DFT results

With GGA-PBEsol, we obtain for a neutral Zn-site vacancy (V$_\text{Zn}$) in ZnFr$_{4}$P$_{2}$ (space group R$\bar{3}$m, rhombohedral) (28-atom cell) (remark: doubtful: the moment doesn't fit the electron count, so bands are partly filled on this k-mesh) a computed widest gap near the Fermi level of 0.267 eV and a computed gap between filled and empty levels of 0.000 eV.
With MS-B86bl, we obtain for TiZrAs$_{2}$ (space group R3m, rhombohedral) (remark: doubtful: it includes the strain energy of another functional's geometry) an energy of formation of -1.02 eV/atom.
Calculations on a (110)-oriented Na$_{2}$KSb surface (space group Fm$\bar{3}$m, cubic) (5.4 Å film) with GGA-PBEsol yield a surface energy of 0.30 J/m2.
With GGA-PBEsol, we obtain for In$_{4}$Au$_{3}$Ag$_{5}$Mg$_{2}$Ca$_{2}$ (space group Cm, monoclinic) a density of 9.097 g/cm³, a mean distance to the nearest neighbour of 2.836 Å, a lattice constant a of 16.20 Å, a lattice constant b of 4.735 Å, a lattice constant c of 8.294 Å and a β of the conventional cell of 99.65 °.
With r2SCAN-L, we obtain for Zr substituting for Ta in ScTa2Al4 (space group I4/mmm) (1 in 8) a density of states within about 0.4 eV of the Fermi level of 0.504 states/eV per atom.
With mBEEF, we obtain for a (11$\bar{2}$0)-oriented InBaGe surface (space group P3m1, trigonal) (4.6 Å film) a density of states within about 0.2 eV of the Fermi level of 1.090 states/eV per atom.
Calculations on PbTl$_{2}$CaBr$_{6}$ (space group R3, rhombohedral) with SevenNet-0 (machine-learned potential) yield a bulk modulus of 19 GPa.
With GGA-PBEsol, we obtain for a P-on-O substitution (P$_\text{O}$) in scrutinyite (PbO$_{2}$) (1 in 16) a substitution energy of 1.63 eV.
Calculations on Ge$_{4}$Si (space group I4$_{1}$/amd, tetragonal) with MACE-MPA-0 (machine-learned potential) yield an energy of formation of 0.01 eV/atom.
With HSE06 hybrid DFT, we obtain for a (001)-oriented Ga$_{6}$AuRu$_{5}$ surface (space group Immm, orthorhombic) (6.4 Å film) (remark: doubtful) a density of states within about 0.2 eV of the Fermi level of 0.454 states/eV per atom.
Calculations on Cd substituting for Mn in VCr2Mn (space group I4/mmm) (1 in 8) with r2SCAN meta-GGA yield a lattice constant a of 4.050 Å, a lattice constant c of 11.47 Å, a mean distance from the doped site to its 8 nearest neighbours of 2.575 Å and a change in volume per atom of 2.457 %.
With SevenNet-0 (machine-learned potential), we obtain for SrHfO3 (space group P4/mbm) a volume of 14.0 Å³/atom.
With HSE06 hybrid DFT, we obtain for PtCoRh$_{2}$La$_{6}$ (space group R3, rhombohedral) a density of states within about 0.4 eV of the Fermi level of 0.579 states/eV per atom.
Calculations on CoRu$_{3}$Sc$_{2}$ (space group R$\bar{3}$m, rhombohedral) with GGA-PBEsol yield a density of states within about 0.4 eV of the Fermi level of 1.054 states/eV per atom, a spin polarisation near the Fermi level of -14.34 % and a largest spin moment on one atom of 0.578 μB.
With r2SCAN meta-GGA, we obtain for the (110) surface of Mn4FeAl5 (space group P4/mmm) (7.9 Å film) (remark: doubtful: it includes the strain energy of another functional's geometry) a surface energy of 1.73 J/m2.
With HSE06 hybrid DFT, we obtain for the (010) surface of SnTiO3 (space group P21/m) (5.6 Å film) an ionization energy of 6.03 eV.
Calculations on neutral H in an interstitial position (H$_\text{i}$) in Pt$_{2}$Nb$_{3}$Ti$_{4}$ (space group P$\bar{3}$m1, trigonal) (36-atom cell, from the pure elements) with GGA-PBEsol yield a defect formation energy of -0.35 eV.
Calculations on Se substituting for As in B3As2Sb (space group I-4m2) (1 in 10) with r2SCAN meta-GGA yield a lattice constant a of 3.502 Å, a lattice constant c of 14.86 Å, a mean distance from the doped site to its 4 nearest neighbours of 2.166 Å and a change in volume per atom of 0.335 %.
With r2SCAN+SOC, we obtain for a neutral Ge-site vacancy (V$_\text{Ge}$) (10-fold site) in Pd$_{6}$BaGe$_{4}$ (space group P$\bar{6}$m2, hexagonal) (33-atom cell, from the pure elements) (remark: doubtful: it includes the strain energy of another functional's geometry) a defect formation energy of 1.15 eV.
Calculations on a (010)-oriented CoIr$_{2}$Ru surface (space group Cm, monoclinic) (5.4 Å film) with PET-OMat-S (machine-learned potential) yield a surface energy of 2.84 J/m2.
With PBEsol+DMFT, we obtain for a neutral Hf-on-V antisite in Hf2VPtN (space group P4/mmm) (30-atom cell) a largest lasting moment of a d shell in the paramagnet of 1.047 μB and a largest instantaneous moment of a d shell of 2.049 μB.
With HSE06 hybrid DFT, we obtain for a (100)-oriented VNbO$_{5}$ surface (space group P4/nmm, tetragonal) (6.8 Å film) a computed smallest direct gap of 4.510 eV.
With DFT-LDA, we obtain for Pb$_{2}$Ga$_{13}$As$_{12}$Sb$_{3}$ (space group Cm, monoclinic) (close pair) (remark: doubtful: it includes the strain energy of another functional's geometry) an interaction energy of the pair (negative for attraction) of -0.033 eV.
Calculations on a (001)-oriented Zn$_{5}$CuHf$_{6}$ surface (space group Immm, orthorhombic) (13.8 Å film) with rev-vdW-DF2 yield a work function of 4.51 eV.
Calculations on a Be-on-S substitution (Be$_\text{S}$) (site 1 of 3) in Cu$_{2}$C$_{3}$S$_{3}$ (space group P$\bar{1}$, triclinic) (1 in 12) with N12 yield a density of states within about 0.4 eV of the Fermi level of 0.188 states/eV per atom.
Calculations on a neutral Pt-site vacancy (V$_\text{Pt}$) (next to 4 Au and 8 Pt) in AuPt$_{3}$ (space group Pmmm, orthorhombic) (32-atom cell) with HSE06 hybrid DFT yield a density of states within about 0.4 eV of the Fermi level of 0.870 states/eV per atom.
With r2SCAN meta-GGA, we obtain for the (110) surface of LaYAgAl (space group F-43m) (7.8 Å film) (remark: doubtful) a density of states within about 0.2 eV of the Fermi level of 0.797 states/eV per atom.
With r2SCAN-L, we obtain for a (10$\bar{1}$0)-oriented CdCa$_{2}$O$_{3}$ surface (space group P$\bar{3}$m1, trigonal) (11.7 Å film) an electron affinity of 2.33 eV.
Calculations on a neutral F interstitial in Na2RhF6 (space group P-31m) (27-atom cell) with GGA-PBEsol yield a density of states within about 0.4 eV of the Fermi level of 0.510 states/eV per atom, a spin polarisation near the Fermi level of -66.26 %, a net spin moment of the cell of 4 μB and a largest spin moment on one atom of 0.653 μB.
With HSE06 hybrid DFT, we obtain for a (001)-oriented SiN$_{2}$ surface (space group Pa$\bar{3}$, cubic) (6.7 Å film) a computed band gap of 4.67 eV.
Calculations on a Cd-on-Sn substitution (Cd$_\text{Sn}$) in 4H-SnS$_{2}$ (space group P6$_{3}$mc, hexagonal) (1 in 18) with rVV10 yield a computed widest gap near the Fermi level of 0.570 eV and a computed gap between filled and empty levels of 0.000 eV. As measured, undoped SnS2 (4-layer polytype, P63mc) has a band gap of 2.22 eV (optical absorption).
Calculations on a two-dimensional crystal of ZrS$_{2}$I$_{2}$ (space group C2/m, monoclinic) (2 layers) with MACE-MPA-0+D3(BJ) (machine-learned potential) yield a cleavage energy of 0.26 J/m2.